Nb3Sn (Pm-3m)
functional: GGA-PBEsol
cell volume per atom: 18.2 Å³/atom
experiment: Nb3Sn (Pm-3n): volume = 18.49 Å³/atom (diffraction)

TaVGe₂ (R3̄m)
functional: MACE-MPA-0 (machine-learned potential)
cell volume per atom: 16.6 Å³/atom

TiZrMg₂O₆ (P4/mmm), at 5 GPa, started as P4/mmm
functional: rigid-ion Morse (force field)
cell volume per atom: 12.2 Å³/atom

CdZn2O3 (Imm2), -0.75% biaxial strain in the (100) plane
functional: GGA-PBE
cell volume per atom: 13.7 Å³/atom

TiHfSrBaO₆ (Pmm2)
functional: LDA
cell volume per atom: 12.8 Å³/atom

vanadium nitride (Fm3̄m)
functional: RPBE
cell volume per atom: 8.9 Å³/atom
experiment: volume = 8.77 Å³/atom (diffraction)

cubic perovskite strontium hafnate, at 4 GPa
functional: GGA-PBE
cell volume per atom: 13.9 Å³/atom

InGa2SbAs2 (P3m1)
functional: GGA-PBE
cell volume per atom: 27.8 Å³/atom

Sb (Pm-3m)
functional: MS2
cell volume per atom: 28.5 Å³/atom
experiment: volume = 31.55 Å³/atom (diffraction)

Cd₂Ru₂LaB (P4/mmm), +1.5% biaxial strain in the (001) plane
functional: r²SCAN
cell volume per atom: 18.7 Å³/atom

Al₅Ti₃ (Pmmm), +2% biaxial strain in the (010) plane
functional: PET-MAD-S 1.6 (machine-learned potential)
cell volume per atom: 16.2 Å³/atom

NbHf₂N₃ (I4/mmm)
functional: GGA-PBEsol
cell volume per atom: 11.1 Å³/atom